First-principles data

## stannite Cu2GeSe4Zn
r2SCAN-L results
ΔH_f: -0.4 eV per atom

## orthorhombic CaO6Ta2
BLYP results
ΔH_f: -3.2 eV per atom

## O29W10 in P2/m
r2SCAN+rVV10, corrected for spin-orbit coupling results
ΔH_f: -2.3 eV per atom
measured: formation enthalpy -16200 kJ/mol for W20O58 (monoclinic)

## antifluorite Li2Se in Fm-3m
PET-OMATPES (a learned potential that was trained on r2SCAN), at its own relaxed structure and not DFT's results
ΔH_f: -1.5 eV per atom
measured: formation enthalpy -420 kJ/mol (298 K, thermochemical tables)

## A15 AuTi3, single point on the r2SCAN geometry
RPA results
remark: from hcp Ti
ΔH_f: -0.3 eV per atom

## CaAl4O7 in C2/c
BEEF-vdW results
ΔH_f: -3.1 eV per atom
measured: formation enthalpy -3994 kJ/mol (298 K)

## α-ClIn
PBE0 results
ΔH_f: -0.9 eV per atom
measured: formation enthalpy -186 kJ/mol (cubic)

## 2H-MoSe2 in P63/mmc
revPBE results
remark: it relaxed far from the starting structure
ΔH_f: -0.6 eV per atom
measured: formation enthalpy -234.4 kJ/mol (298 K, fluorine combustion calorimetry)

## AlC3Nb4 MAX phase
optB88-vdW results
ΔH_f: -0.6 eV per atom

## ilmenite NiTiO3 in R-3
revPBE+D3 results
remark: D3 may have made this false
ΔH_f: -2.0 eV per atom
measured: formation enthalpy -1202 kJ/mol (298 K, Kubaschewski's thermochemical tables)

## TlCr5Se8 in C2/m
B3LYP results
ΔH_f: -0.8 eV per atom

## cerussite (CO3Pb)
r2SCANh results
ΔH_f: -1.5 eV per atom
measured: formation enthalpy -699.1 kJ/mol (orthorhombic, 298 K)

## tetragonal zircon BiO4V
PBE results
ΔH_f: -2.0 eV per atom

## zinc-blende HgSe
LAK results
ΔH_f: -0.1 eV per atom
measured: formation enthalpy -57.011 kJ/mol (α, 298 K)

## FeB-type YPt in Pnma
PBEsol results
ΔH_f: -1.2 eV per atom
measured: formation enthalpy -208 kJ/mol (powder, direct synthesis calorimetry at 1473 K)

## B2 AuEr
revTPSS results
ΔH_f: -0.8 eV per atom

## AlBeHO5Si in P2_1/c
r2SCAN results
ΔH_f: -2.8 eV per atom
measured: formation enthalpy -2533 kJ/mol (euclase, 298 K)

## Al3LiN4Sr in P-1
SCAN results
ΔH_f: -1.4 eV per atom

## B6Ca in Pm-3m
LAK results
ΔH_f: -0.5 eV per atom
measured: formation enthalpy -28.6 kcal/mol, or -0.177 eV/atom (298 K)

## cubic Laves phase Rh2Y
r2SCAN0 results
ΔH_f: -0.9 eV per atom
measured: formation enthalpy -196.2 kJ/mol, or -0.6778 eV/atom (powder, direct synthesis calorimetry at 1473 K)

## Ba2B10O17 in P-1
r2SCAN0 results
ΔH_f: -2.8 eV per atom

## rutile NiF2 in P42/mnm
rev-vdW-DF2 results
ΔH_f: -1.8 eV per atom
measured: formation enthalpy -157.2 kcal/mol (298 K)

## LiF in Fm-3m
RPBE results
ΔH_f: -2.8 eV per atom
measured: formation enthalpy -616.9 kJ/mol (298 K, NIST-JANAF thermochemical tables)

## β-NaFeO2-type GaLiS2
HSE06+D3 results
ΔH_f: -1.2 eV per atom

## alpha-Sr3(PO4)2 in R-3m
rVV10 results
ΔH_f: -3.0 eV per atom
measured: formation enthalpy -980 kcal/mol (298 K)

## B2 AgMg
BEEF-vdW results
ΔH_f: -0.2 eV per atom
measured: formation enthalpy -36.9 kJ/mol, or -0.1912 eV/atom (273 K, tin solution calorimetry)

## alpha-B4CaO7
MACE-MPA-0 (a learned potential that was trained on PBE), at its own relaxed structure and not DFT's results
ΔH_f: -2.6 eV per atom
measured: formation enthalpy -798.3 kcal/mol, or -2.885 eV/atom (298 K, crystalline)

## LaNiO2 in P4/mmm
HSE06 results
ΔH_f: -2.5 eV per atom

## beta-GeS2
HSEsol results
ΔH_f: -0.4 eV per atom
measured: formation enthalpy -125 kJ/mol (at 298 K, by fluorine bomb calorimetry)

## Ba2YCu4O8 in Cmmm
HSE06 results
ΔH_f: -1.7 eV per atom

## monoclinic O49W18
PBE+U results
ΔH_f: -2.2 eV per atom
measured: formation enthalpy -13800 kJ/mol (monoclinic)

## bismuthinite (Bi2S3)
optB88-vdW results
ΔH_f: -0.4 eV per atom
measured: formation enthalpy -143.1 kJ/mol (bismuthinite)